We ran DFT-LDA on the (010) surface of GeSc2SeTe3 in Imm2 (5.8 Å film) (remark: doubtful: it includes the strain energy of another functional's geometry) and found that its surface energy is 0.36 J/m². We ran r2SCAN meta-GGA on a (110)-oriented CsTlClI surface in P4mm (10.2 Å thin film) and found that its ionization potential is 5.05 eV. When a (11-20)-oriented InF3 surface in R-3c (8.1 Å thin film) is calculated with MACE-MPA-0 (machine-learned potential), the surface energy is 0.70 J/m². We ran SevenNet-l3i5 (machine-learned potential) on In3Al2GaZn3O12 in Cm and found that its volume is 11.8 Å³ per atom. When the (100) surface of SnSb in I-4m2 (11.9 Å film) is calculated with GGA-PBE, the surface energy is 0.20 J/m². We ran GGA-PBE on a (010)-oriented ordered Ta0.5Nb0.5WMo surface in Amm2 (4.5 Å thin film) and found that its work function is 4.62 eV. When a (100)-oriented NbW2 surface in Fmmm (8.0 Å thin film) is calculated with r2SCAN meta-GGA, the density of states within about 0.2 eV of the Fermi level is 0.937 states/eV per atom. When a (001)-oriented ZrGeO4 surface in I41/a (5.3 Å thin film) is calculated with GGA-PBE, the ionization potential is 7.38 eV. We ran GGA-PBE on a (010)-oriented ordered PtGe0.5Si0.5 surface in P21/m (3.7 Å thin film) and found that its mean distance to the nearest neighbour is 2.447 Å, its distance between the film's outermost nuclei is 3.035 Å and its shortest distance between two atoms is 2.407 Å. When the (010) surface of monoclinic NaOH in P21/m (5.1 Å film) is calculated with GGA-PBEsol, the surface energy is 0.50 J/m². When Sr2HfZrS6 in I4/m is calculated with GGA-PBE, the mean electron effective mass is 0.35 electron masses. We ran GGA-PBE on the (100) surface of FePtPd2Ni2 in C2 (6.5 Å film) and found that its net magnetic moment is 0.93 μB per atom. When Bi_Pb in PbSiGe2 in R3m (1 of 7 replaced) is calculated with GGA-PBEsol (remark: doubtful), the lattice constant c is 20.86 Å. When Zn substituting for In in InGaAlAs3 in Pmm2 (1 in 4) is calculated with PBE+D3, the calculated widest gap near the Fermi level is 0.575 eV and the calculated gap between filled and empty levels is 0.000 eV. When a (100)-oriented ordered PdGe0.5Si0.5 surface in Pmn21 (3.5 Å thin film) is calculated with GGA-PBE (remark: doubtful: it includes the strain energy of another functional's geometry), the surface energy is 1.09 J/m². When F substituting for O (site 2 of 3) in BaTiO3 in Pmm2 (under +0.8% of biaxial strain in the (100) plane, 1 in 24) is calculated with GGA-PBE, the calculated widest gap near the Fermi level is 2.138 eV and the calculated gap between filled and empty levels is 0.000 eV. When undoped BaTiO3 (P4mm) is measured, the band gap is 3.2 eV.